With DFT-LDA, we obtain for CuPt-ordered Ga2AsSb an enthalpy of formation of -0.19 eV per atom.
Calculations on tetragonal CrCu3As2 (space group P-4m2) with HSE yield an average DOS within approximately ±0.2 eV of the Fermi level of 0.325 states/eV per atom, a spin polarization near the Fermi level of 42.56 % and a largest on-site spin moment of 3.412 μB.
Calculations on monoclinic Ag2Sb2Se3S3 (space group Cm) with HSE yield a theoretical band gap of 0.00 eV.
Calculations on In2Ga3P3Sb2 (space group R3m) with SOGGA yield a cell volume per atom of 25.2 Å³ per atom.
Calculations on monoclinic BaAgI2Br (space group C2) with WC (remark: doubtful: it relaxed to a cell whose proportions differ from the given one's by over 8%) yield an enthalpy of formation of -1.38 eV per atom.
Calculations on monoclinic Ba2Ca2SiGeSe8 (space group Pm) (in the unit cell of Ba2Ca2SiGeS8) with evGW0@r2SCAN yield a theoretical band gap of 3.00 eV.
With r²SCAN, we obtain for C54 RuAl2 ((001) biaxial strain, ε = -3%) (remark: without LO-TO splitting) a top zone-centre optical mode of 491 cm^-1.
With HSE, we obtain for CsTlSiCl5Br (space group Imm2) (on the lattice of CsTlGeCl5Br) a theoretical band gap of 4.24 eV.
Calculations on triclinic AsCl2Br (space group P1) with r2SCAN+D3(BJ) yield a hole effective mass (harmonic mean over directions) of 0.819 m_0.
Calculations on orthorhombic CoSi (space group Pnma) ((001) biaxial strain, ε = -2.4%) with DFT-LDA yield an average DOS within approximately ±0.2 eV of the Fermi level of 0.467 states/eV per atom.
With DFT-LDA, we obtain for NiAs-type ScTe (space group P6_3/mmc) (remark: without LO-TO splitting) a top zone-centre optical mode of 238 cm^-1.
With HSE, we obtain for monoclinic ZnInGaSnN4 (space group Pm) an enthalpy of formation of -0.04 eV per atom.
Calculations on GaAl3N2P2 (space group P3m1) (+1.5% biaxial strain in the (0001) plane) with MACE-MPA-0 (machine-learned potential) (remark: without LO-TO splitting) yield a top zone-centre optical mode of 649 cm^-1.
Calculations on monoclinic AlSbO4 (space group P2/c) with r2SCAN+D3(BJ)-ATM (remark: doubtful: it includes the strain energy of another functional's geometry) yield an enthalpy of formation of -2.34 eV per atom.
With GGA-PBEsol, we obtain for orthorhombic CoNiFe (space group Imm2) an incompressibility of 220 GPa. Measurements on CoNiFe (alloy, Fm-3m) find a bulk modulus of 177 GPa (from single-crystal sound velocities).
With BEEF-vdW, we obtain for hexagonal LaPdGa (space group P-6m2) a cell volume per atom of 23.5 Å³ per atom.
Calculations on tetragonal BeHg4Te5 (space group I-4) with r²SCAN yield a cell volume per atom of 32.3 Å³ per atom.
With r²SCAN, we obtain for tetragonal CaTaNO2 (space group P4mm) an effective mass of electrons of 0.60 m_0.
With GGA-PBEsol, we obtain for K2NiF4-type Rb2ZnF4 a lowest zone-center optical phonon frequency (negative if imaginary) of 75.34 cm^-1, an orientation-averaged phonon thermal conductivity at 300 K of 1.853 W m-1 K-1, a lattice contribution to the thermal conductivity normal to the c axis at 300 K of 1.976 W m-1 K-1, a c-axis lattice thermal conductivity at 300 K of 1.608 W m-1 K-1 and a Tr(κL)/3 at 300 K with zero isotopic mass variance of 1.856 W m-1 K-1.
With PET-OMat-S (machine-learned potential), we obtain for monoclinic Cu2InAlS2Se2 (space group C2) an enthalpy of formation of -0.58 eV per atom.
With r²SCAN, we obtain for hexagonal CuF3 (space group P6_322) (remark: without LO-TO splitting) a top zone-centre optical mode of 537 cm^-1.
With HSE, we obtain for rhombohedral Li3VS3Se (space group R3m) a theoretical band gap of 2.89 eV.
With HSE06+D3, we obtain for tetragonal AsOCl (space group P4/nmm) (in the unit cell of SbOCl) a theoretical direct band gap of 2.607 eV.
Calculations on orthorhombic Hg3ZnSeSTe2 (space group Amm2) with DFT-LDA yield an arithmetic mean of the Voigt and Reuss shear moduli of 16.07 GPa, a VRH-averaged elastic modulus E of 43.95 GPa, a Γ-point frequency of the computational cell's topmost phonon branch of 250.3 cm^-1, a mixing enthalpy with respect to Amm2 Hg3ZnSe2Te2 and Amm2 Hg3ZnS2Te2 of -3.360 meV atom⁻¹, an isotropic Poisson ratio (VRH) of 0.367 and a longitudinal sound velocity vl (polycrystalline) of 3.182 km s⁻¹.